Computed values

- cubic SnCu2Ag (space group F-43m, No. 216): PET-MAD-S 1.6 (machine-learned potential) (remark: without LO-TO splitting) highest phonon wavenumber at q = 0 (without LO–TO splitting) 158 cm-1
- trigonal MnLi2N2 (space group P-3m1, No. 164): DFT (PBEsol) (remark: without LO-TO splitting) highest phonon wavenumber at q = 0 (without LO–TO splitting) 675 cm-1
- trigonal WTiC (space group P3m1, No. 156): SevenNet-0 (machine-learned potential) (remark: without LO-TO splitting) highest phonon wavenumber at q = 0 (without LO–TO splitting) 630 cm-1
- SnSi3O8 (space group R3m): MACE-MPA-0 (machine-learned potential) (remark: without LO-TO splitting) highest phonon wavenumber at q = 0 (without LO–TO splitting) 1196 cm-1
- BN, 2D sheet, +1% biaxial strain in its plane: Tersoff (force field) (remark: without LO-TO splitting) highest phonon wavenumber at q = 0 (without LO–TO splitting) 1603 cm-1
- rhombohedral TaBiPb2O6 (space group R-3, No. 148): DFT (PBE) (remark: without LO-TO splitting) highest phonon wavenumber at q = 0 (without LO–TO splitting) 721 cm-1
- orthorhombic HfGeO4 (space group Cmmm, No. 65), +1.8% shear strain between [001] and [100]: MACE-MPA-0+D3(BJ) (machine-learned potential) (remark: without LO-TO splitting) highest phonon wavenumber at q = 0 (without LO–TO splitting) 782 cm-1
- Ca2MnCoO6 (space group P4/mmm): PET-OMat-S (machine-learned potential) (remark: without LO-TO splitting) highest phonon wavenumber at q = 0 (without LO–TO splitting) 560 cm-1
- NiCuAl6 (space group P-6m2): PET-OMat-S (machine-learned potential) (remark: without LO-TO splitting) highest phonon wavenumber at q = 0 (without LO–TO splitting) 343 cm-1
- monoclinic Sn2CaBaO6 (space group Pm, No. 6): SevenNet-l3i5 (machine-learned potential) (remark: without LO-TO splitting) highest phonon wavenumber at q = 0 (without LO–TO splitting) 709 cm-1
- orthorhombic VZrHf2O8 (space group Pmm2, No. 25): MACE-MPA-0 (machine-learned potential) (remark: without LO-TO splitting) highest phonon wavenumber at q = 0 (without LO–TO splitting) 672 cm-1
- Cd4S2SeTe (space group P3m1): MACE-MPA-0 (machine-learned potential) (remark: without LO-TO splitting) highest phonon wavenumber at q = 0 (without LO–TO splitting) 258 cm-1
- monoclinic AlMgPO5 (space group P21/c, No. 14): DFT (PBEsol) (remark: without LO-TO splitting) highest phonon wavenumber at q = 0 (without LO–TO splitting) 1155 cm-1
- ε-InSe (space group P-6m2), +3% biaxial strain in the (0001) plane, other dimensions held: PBE+D3(BJ) (remark: without LO-TO splitting) highest phonon wavenumber at q = 0 (without LO–TO splitting) 211 cm-1 [measured: unstrained InSe (P-6m2): highest zone-centre phonon 226 cm⁻¹ (Raman scattering)]
- marshite (CuI), -1.5% biaxial strain in the (111) plane: DFT (PBEsol) (remark: without LO-TO splitting) highest phonon wavenumber at q = 0 (without LO–TO splitting) 152 cm-1 [measured: unstrained CuI (F-43m): highest zone-centre phonon 126 cm⁻¹ (300 K, inelastic neutron scattering)]
- orthorhombic PdLi2O2 (space group Immm, No. 71), -2.25% uniaxial strain along [010], other dimensions held: DFT (PBEsol) (remark: without LO-TO splitting) highest phonon wavenumber at q = 0 (without LO–TO splitting) 679 cm-1